[DFT (r2SCAN)] triclinic Cl3LiSc (P-1, No. 2): degree of spin polarisation of a current flowing in the best direction = 0.0 %, maximum altermagnetic splitting ΔE_max = 0.00 eV, average altermagnetic spin splitting = 0.000 eV, energy of the lowest non-altermagnetic order relative to the lowest altermagnetic order = -36.6 meV per magnetic atom
[r2SCAN+rVV10] orthorhombic PtRb2Te2 (Immm, No. 71): net spin moment = 0.00 μB/atom
[DFT (r2SCAN)] rock-salt lanthanum antimonide (Fm-3m, No. 225): formation energy per atom = -1.53 eV atom⁻¹; vs measured: formation enthalpy = -261.1 kJ/mol (300 K, direct-reaction isoperibol calorimetry)
[DFT (r2SCAN)] monoclinic BMg2O5Sc (P2/m, No. 10): ρ_calc = 3.36 g/cm^3, ΔE vs. competing phases = 65 meV atom⁻¹, cohesive energy per atom = 6.19 eV atom⁻¹